First-principles data

Compound; Symmetry; System; Functional; Remark; Result; lab value
rhombohedral RuCo₂PtAl₄; R3̄m; (112̄0)-oriented surface, 4.1 Å slab; MS-PBEl; -; "average DOS within approximately ±0.2 eV of the Fermi level 0.658 states/eV per atom; near-E_F spin polarization -27.52 %; maximum site-projected spin moment 1.485 Bohr magnetons"; -
tetragonal LaZn₃Si; I4mm; (100)-oriented surface, 4.2 Å slab; r2SCAN+SOC; doubtful: it includes the strain energy of another functional's geometry; surface energy γ 1.25 J m⁻²; -
gamma-iron disilicide; -; (110)-oriented surface, 3.8 Å slab; r2SCAN; -; work function Φ 4.72 eV; FeSi2 (Cmce): work function = 4.7 eV (film, ultraviolet photoelectron spectroscopy)
rhombohedral CdSnAsSb; R3m; In_{Cd}, substituted fraction x = 1/7; LDA; -; average DOS within approximately ±0.4 eV of the Fermi level 0.152 states/eV per atom; -
RuAl2; Fddd; Cl substituting for Ru, 1 in 8; LDA; doubtful; "net magnetic moment of the simulation cell (spin only) 0.000 Bohr magnetons; maximum site-projected spin moment 0.000 Bohr magnetons"; -
orthorhombic WPd₇Pt; Imm2; -; r2SCAN; -; "average DOS within approximately ±0.4 eV of the Fermi level 0.751 states/eV per atom; mixing energy relative to WPt₈ and WPd₈ in the I4/mmm structure -8.148 meV per atom"; -
tetragonal Fe₄Co₃Pd; I4/mmm; (100)-oriented surface, 5.8 Å slab; HSE06; -; "average DOS within approximately ±0.2 eV of the Fermi level 0.226 states/eV per atom; near-E_F spin polarization 50.32 %; maximum site-projected spin moment 3.417 Bohr magnetons"; -
rhombohedral Rh₂NiAl₄; R3̄m; (0001)-oriented surface, 6.7 Å slab; PBEsol; -; surface energy γ 1.68 J m⁻²; -